DFT results

We ran r²SCAN on Sc2Ni2Zn in Immm and found that its bulk modulus is 116 GPa.
We ran r²SCAN on NbNi15Al4 in P4/mmm and found that its bulk modulus is 208 GPa.
When Ca2ZnGa3 in Cm is calculated with r²SCAN, the bulk modulus is 56 GPa.
When Nd2MgSb4 in P-4m2 is calculated with r²SCAN+rVV10, the bulk modulus is 58 GPa.
When Fe2Zn in P-3m1 is calculated with r²SCAN+rVV10, the bulk modulus is 153 GPa.
When Ti2VPd in P4/mmm is calculated with r²SCAN, the bulk modulus is 140 GPa.
When La5S7 in C2/m is calculated with r²SCAN, the bulk modulus is 69 GPa.
When TlVS2 in Amm2 is calculated with r²SCAN, the bulk modulus is 46 GPa.
We ran r²SCAN+rVV10 on Li3LaAs2 in P-3m1 and found that its bulk modulus is 55 GPa.
When Cu2(PO4)F in C2/c is calculated with r²SCAN+U, the bulk modulus is 139 GPa.
When Y3Se3S in I4_132 is calculated with r²SCAN, the bulk modulus is 56 GPa.
When CaFe3O5 in Cmcm is calculated with r²SCAN, the bulk modulus is 180 GPa.
We ran r²SCAN+U on Sr3Ga2P4 in C2/c and found that its bulk modulus is 54 GPa.
We ran r²SCAN on Nb5GaC2 in Immm and found that its bulk modulus is 210 GPa.
We ran r²SCAN on AgZnGaS3 in I-42d and found that its bulk modulus is 73 GPa.
We ran r²SCAN+U on NiGeO3 in R3c and found that its bulk modulus is 222 GPa.
When Ag4HgGe2S7 in Cc is calculated with r²SCAN+rVV10, the bulk modulus is 54 GPa.
When Cu5Ge in R32 is calculated with r²SCAN, the bulk modulus is 151 GPa.
We ran r²SCAN+rVV10 on P2Se5 in P2_1/c and found that its bulk modulus is 14 GPa.
When MgCr2O4 in Fd-3m is calculated with r²SCAN+U, the bulk modulus is 187 GPa. Experiment gives MgCr2O4 (Fd-3m) a bulk modulus of 189 GPa (spinel).
We ran r²SCAN on Ge5Te6 in P-31c and found that its bulk modulus is 24 GPa.
When MgHfCl6 in P-31c is calculated with r²SCAN+U+rVV10, the bulk modulus is 17 GPa.
We ran r²SCAN+rVV10 on ThGeO4 in I4_1/amd and found that its bulk modulus is 173 GPa. As measured, it has a bulk modulus of 166 GPa (powder, high-pressure diffraction).
We ran GGA-PBEsol on Sc5Ru3 in P6_3/mcm and found that its bulk modulus is 107 GPa.